Simulation summary

## Ba2SOCl2 (space group #5)
HSE06+D3 results
computed lowest direct band-gap energy E_dir: 3.603 eV

## CuBiO2 (space group #11), (001) in-plane biaxial strain of -2.25%, no out-of-plane cell relaxation
PBE0 results
computed lowest direct band-gap energy E_dir: 2.855 eV

## Pb2Mg3SnS6 (space group #156)
HSE06 results
computed lowest direct band-gap energy E_dir: 1.304 eV

## tetragonal SrTiO3 (space group #140)
PBE0 results
computed lowest direct band-gap energy E_dir: 4.200 eV
experimental value: band gap = 3.26 eV (perovskite, single crystal, 3 K, optical absorption)

## AlH3 (space group R-3c), at 5 GPa
GW (G₀W₀@PBEsol) results
computed lowest direct band-gap energy E_dir: 5.029 eV
experimental value: AlH3 (R-3c) at ambient pressure: optical gap = 3.72 eV (powder, UV-vis diffuse reflectance absorption edge)

## NiPbH6 (space group #166)
B1WC results
computed lowest direct band-gap energy E_dir: 3.115 eV

## BaCaBiF (space group #129)
BLYP results
computed lowest direct band-gap energy E_dir: 1.243 eV

## AuCl3 (space group #14), under biaxial strain of +1% in the (001) plane
evGW@r2SCAN results
computed lowest direct band-gap energy E_dir: 4.598 eV

## C4H20Cl6Ir2O6 (space group #2)
OFR2 results
computed lowest direct band-gap energy E_dir: 2.187 eV

## YBiO4 (space group #141)
r²SCAN results
remark: doubtful: two programs disagree under PBEsol
computed lowest direct band-gap energy E_dir: 1.414 eV

## Sr2LuBiO6 (space group C2/m), +0.8% biaxial strain in the (010) plane
PBEsol+D3 results
computed lowest direct band-gap energy E_dir: 2.069 eV

## SnGeS3, sheet, both in-plane lattice constants changed by +3%
BLYP results
computed lowest direct band-gap energy E_dir: 1.926 eV

## Cd4AtI7 (space group #8)
r2SCAN+rVV10 results
computed lowest direct band-gap energy E_dir: 2.335 eV

## Cs2GeCl3Br (space group #107), cell parameters taken from Cs2SnCl3Br
WC results
computed lowest direct band-gap energy E_dir: 1.714 eV

## Ga6PAs5 (space group #146)
HSE06 results
computed lowest direct band-gap energy E_dir: 1.551 eV
median optical transition energy: 4.885 eV

## Mg4Zn3O7 (space group R-3m), at 8 GPa
HSEsol results
computed lowest direct band-gap energy E_dir: 4.444 eV

## KScO2 (space group #194), under 10 GPa pressure
DSH results
computed lowest direct band-gap energy E_dir: 7.741 eV

## SnSbSe (space group #52)
rev-vdW-DF2 results
computed lowest direct band-gap energy E_dir: 0.708 eV

## Cu6V2S4TeSe3 (space group Cm), +1% biaxial strain in the (001) plane
HSE06 results
computed lowest direct band-gap energy E_dir: 1.805 eV

## LiZn2AlSe4 (space group I-4), on the lattice of LiCd2AlSe4
sX-LDA results
computed lowest direct band-gap energy E_dir: 2.422 eV
harmonic mean of the directional hole effective masses: 0.521 m_0

## LaInS3 (space group #36)
optB88-vdW results
computed lowest direct band-gap energy E_dir: 1.632 eV

## γ-PbGe4O9
HSE06 results
computed lowest direct band-gap energy E_dir: 5.401 eV
modulus of rigidity (Hill average): 51.31 GPa
polycrystalline Young's modulus (Hill): 133.8 GPa
Poisson's ratio (Hill): 0.303
longitudinal wave velocity of the polycrystalline aggregate: 5.530 km/s
polycrystalline transverse sound velocity: 2.938 km/s

## MgBeCd4S6 (space group Cm), on the lattice of MgBeHg4S6
r2SCANh results
computed lowest direct band-gap energy E_dir: 2.883 eV

## PbAu2SiS4 (space group #23)
AM05 results
computed lowest direct band-gap energy E_dir: 1.565 eV

## BeCP2 (space group #122)
GW (G₀W₀@r2SCAN) results
computed lowest direct band-gap energy E_dir: 1.915 eV

## Cs2AuH5 (space group #107), under biaxial strain of -1% in the (001) plane
HSE03 results
computed lowest direct band-gap energy E_dir: 2.103 eV
harmonic mean of the directional hole effective masses: 1.419 m_0

## C20H24N4O10 (space group #2)
evGW@r2SCAN results
computed lowest direct band-gap energy E_dir: 5.124 eV

## CaH2 (space group #225), under biaxial strain of +1% in the (001) plane
HSE06 results
computed lowest direct band-gap energy E_dir: 4.164 eV
elastic strain energy: 0.874 meV/atom
average in-plane normal stress (+ tensile, − compressive): 1.080 GPa

## CClP (space group I4mm), at 1.5 GPa
MS2 results
computed lowest direct band-gap energy E_dir: 3.325 eV

## C18H10Cl2 (space group #2), under 4 GPa pressure
LDA results
computed lowest direct band-gap energy E_dir: 0.890 eV

## InGaAlSe3 (space group #8)
HSE06+D3(BJ) results
computed lowest direct band-gap energy E_dir: 2.204 eV

## Cs2SrSnGeSe4 (space group #8)
evGW0@r2SCAN results
computed lowest direct band-gap energy E_dir: 1.976 eV